DFT results

Task: estimate the PBEsol result for cubic perovskite O3SiSr (at 15 GPa).
Answer: εs 14.8
Measurements on O3SiSr (C2/c) at ambient pressure find a static permittivity of 7 (approximate value).

Q: What does r2SCAN give for monoclinic C3N6Y2 in C2/m, no. 12 (+2.4% biaxial strain in the (001) plane, other dimensions held)?
A: The εs is 11.6.

Task: estimate the r2SCAN result for cubic MgSe4Zn3 in P-43m, no. 215.
Answer: εs 8.8

Task: estimate the PBEsol result for orthorhombic I4LiNa2Tl in Cmmm, no. 65 (-0.5% biaxial strain in the (010) plane).
Answer: εs 12.5

Task: estimate the r2SCAN result for orthorhombic H4KRb3 in Cmmm, no. 65.
Answer: εs 7.6

Task: estimate the PBEsol result for rhombohedral Ba3O6Se in R-3, no. 148.
Answer: εs 19.4

Task: estimate the PBEsol result for InAl6N7 in R3m (+1% uniaxial strain along [0001], other dimensions held) (remark: doubtful).
Answer: εs 9.4

Q: What does PBEsol give for trigonal BrCs3F2 in P-3m1, no. 164 (-4.5% biaxial strain in the (10-10) plane)?
A: The εs is 8.8.

Task: estimate the r2SCAN+D3(BJ)-ATM result for Ba2GaTaO6 in Fm-3m.
Answer: εs 26.8

Q: What does PBEsol give for tetragonal Ba3Hf2O7 in I4/mmm, no. 139 (+0.75% biaxial strain in the (100) plane)?
A: The εs is 38.8.

Task: estimate the r2SCAN result for tetragonal AlBO4Zn in I-4, no. 82 (at 12 GPa).
Answer: εs 6.4

Task: estimate the r2SCAN result for tetragonal AsMgNaO4 in I-4, no. 82 (at 20 GPa).
Answer: εs 5.2

Q: What does r2SCAN give for triclinic GaPSSe3 in P1, no. 1 (+1% biaxial strain in the (001) plane)?
A: The εs is 8.7.

Task: estimate the PBEsol result for NaLiMgTe2 in P3m1.
Answer: εs 9.4

Task: estimate the PBEsol result for ZnGa2SeSTe2 in P1 (remark: doubtful).
Answer: εs 12.3

Q: What does r2SCAN give for monoclinic Al2CuISe3 in Cm, no. 8 (at 2 GPa)?
A: The εs is 7.7.

Q: What does PBEsol give for half-Heusler GePtTi (+1.5% uniaxial strain along [110])?
A: The εs is 24.2.

Q: What does r2SCAN give for monoclinic Ba2Se5Si in Cm, no. 8?
A: The εs is 13.7.

Task: estimate the PBEsol result for tetragonal CaCsH4Rb in I4mm, no. 107.
Answer: εs 9.5

Q: What does r2SCAN give for orthorhombic AgBaS2ScSe in Cmcm, no. 63?
A: The εs is 27.6.

Task: estimate the PBEsol result for monoclinic Lu4N2SeTe2 in C2/m, no. 12 (remark: doubtful).
Answer: εs 17.5

Task: estimate the PBEsol result for Ga5P3As2 in Cm (at 2 GPa).
Answer: εs 13.3

Task: estimate the r2SCAN+D3(BJ)-ATM result for trigonal Cd2S3Zn in P-3m1, no. 164 (remark: doubtful).
Answer: εs 46.6

Task: estimate the PBEsol result for orthorhombic InO3Sb in Pna2_1, no. 33.
Answer: εs 11.4

Task: estimate the PBEsol result for B-O5V2 (+3% shear strain between [001] and [010]).
Answer: εs 75.1
As measured, unstrained O5V2 (Pmmn) has a static permittivity of 14.

Q: What does r2SCAN give for tetragonal KLi2RbSe2 in P4mm, no. 99 (+3% biaxial strain in the (110) plane, other dimensions held)?
A: The εs is 9.1.

Task: estimate the PBEsol result for rhombohedral AlNaO6Sn2 in R3, no. 146.
Answer: εs 11.0

Task: estimate the r2SCAN result for triclinic O5SSbScZn2 in P1, no. 1.
Answer: εs 17.9

Q: What does r2SCAN+D4 give for trigonal Al4As3Ga2P3 in P3m1, no. 156?
A: The εs is 10.5.

Task: estimate the PBEsol result for 9R perovskite BaO3Si (-4.5% uniaxial strain along [1-100]).
Answer: εs 18.4
As measured, unstrained BaO3Si (P212121) has a static permittivity of 11.1 (polycrystal, 92.4% dense, Hakki-Coleman resonator).

Task: estimate the r2SCAN result for monoclinic NaPS2 in Cc, no. 9.
Answer: εs 7.0

Q: What does r2SCAN+D3(BJ)-ATM give for tetragonal BaCd2La4O10Sr in I422, no. 97 (on the lattice of BaSrLa4Zn2O10)?
A: The εs is 88.7.